antifluorite Li2Se
functional: r²SCAN
volume per atom: 17.9 Å³/atom
experiment: volume 18.05 Å³/atom (diffraction)

CsCl-type CsBr (Pm-3m)
functional: PBEsol+D3
calculated Eg^dir: 4.476 eV
experiment: band gap 7.3 eV